Simulation summary

Within HSE, S (space group Pm-3m) is found to have a volume of 16.5 Å³/atom. When S (Fddd) is measured, the volume is 25.76 Å³/atom (298 K, diffraction).

HfOS (space group P2_13) (under uniaxial strain of -1.5% in the [001] direction) was studied in PET-OMat-S (machine-learned potential), where its volume equals 15.3 Å³/atom.

SnPbSe2 (space group Amm2) (under uniaxial strain of -1% in the [010] direction) was studied in r2SCAN+rVV10, where its maximum distance from Pb to its first-shell neighbors equals 3.048 Å and its average strain perpendicular to the loading direction equals 0.296 %.

Within rev-vdW-DF2, Ga2SeS (space group R3m) (+1% isotropic strain within the (0001) plane) is found to have a volume of 23.7 Å³/atom.

Within HSE, Ni3Fe (space group I4/mmm) is found to have a computed electronic band gap of 0.00 eV.

layered perovskite Nb2Sr2O7 (space group Cmc2_1) (-1.5% isotropic strain within the (001) plane) was studied in PET-OMAD-S (machine-learned potential), where its volume equals 13.5 Å³/atom. Measurements on unstrained Nb2Sr2O7 (Cmc21) find a volume of 13.58 Å³/atom (diffraction).

CO2 (space group Pa-3) was studied in rev-vdW-DF2, where its bulk modulus B equals 10 GPa. Experimentally, it has a bulk modulus of 6.1 GPa (I).

Within WC, CdCu2GeS2Te2 (space group P1) (remark: doubtful: it includes the strain energy of another functional's geometry) is found to have a ΔE vs. Fmm2 order of 12.44 meV per atom.

Within HSE, AuK2Rb2Br2Cl (space group P2/m) (+1.2% isotropic strain within the (001) plane) is found to have a computed electronic band gap of 3.74 eV.

Within r²SCAN, MoTa2O8 (space group Cmm2) is found to have a directionally averaged hole effective mass (harmonic mean) of 2.373 mₑ.

Cd6TeS5 (space group P31m) was studied in PET-OMat-S+D3(BJ) (machine-learned potential), where its ΔE_f equals -0.62 eV/atom.

PS3F (space group Pc) (+1.2% isotropic strain within the (100) plane) was studied in revPBE0, where its computed electronic band gap equals 4.16 eV.

Within r²SCAN, GaSn3 (space group Pm-3m) (using the Cu3Ga cell parameters) is found to have a mean nearest-neighbour distance of 2.580 Å and an avg. NN distance at the Sn site (12 neighbors) of 2.580 Å.

Within GGA-PBEsol, SnSi3O8 (space group C2) (+1.5% isotropic strain within the (001) plane) is found to have a static relative permittivity of 4.7.

HgMgGe2P4 (space group I-4) (under uniaxial strain of -2.4% in the [001] direction) was studied in SevenNet-0+D3(BJ) (machine-learned potential), where its ΔE vs. the undeformed cell equals 1.239 meV per atom and its uniaxial stress σ (positive in tension) equals -0.738 GPa.

Within LDA, PdPtFe2 (space group Pmmm) is found to have a near-Fermi-level density of states (DOS, window half-width ≈ 0.2 eV) of 0.662 states/eV per atom, a Fermi velocity averaged over the Fermi surface of 4.356 10⁵ m/s, a degree of spin polarisation around E_F of -42.21 %, a maximum local spin moment of 2.761 μ_B and an orbital moment m_orb of the most strongly magnetic element of 0.083 μ_B.

TiIn2CoO6 (space group R3) (+1.5% isotropic strain within the (0001) plane) was studied in GGA-PBEsol, where its volume equals 11.5 Å³/atom.

Within GGA-PBEsol, Na2Se5 (space group C2/m) (strained +0.75% in shear between [001] and [010]) is found to have a median photon energy hν for optical transitions of 1.975 eV, a ΔE vs. the undeformed cell of 0.020 meV per atom and a shearing stress of 0.038 GPa.

alpha-Li3N (ε_biax = +2.4% in the (0001) plane, all other strains zero) was studied in LDA (remark: doubtful), where its effective mass of electrons equals 0.32 mₑ.

Ag3KF6 (space group Cmmm) was studied in LDA, where its volume equals 15.4 Å³/atom.

AlCu2Rh2Ti3 (space group Pmm2) (+2.4% isotropic strain within the (001) plane) was studied in LAK, where its near-Fermi-level density of states (DOS, window half-width ≈ 0.2 eV) equals 0.824 states/eV per atom.

La5P4Sb (space group C2/m) (-0.5% isotropic strain within the (001) plane) was studied in r²SCAN, where its near-Fermi-level density of states (DOS, window half-width ≈ 0.2 eV) equals 0.102 states/eV per atom.

Ir3Ni3Cd2 (space group Pmmm) was studied in MACE-MPA-0 (machine-learned potential), where its bulk modulus B equals 173 GPa.

In4SSeTe4 (space group Cm) (using the Sb4SSeTe4 cell parameters) was studied in r2SCAN+D3(BJ), where its mean nearest-neighbour distance equals 2.750 Å and its avg. NN distance at the In site (6 neighbors) equals 2.981 Å.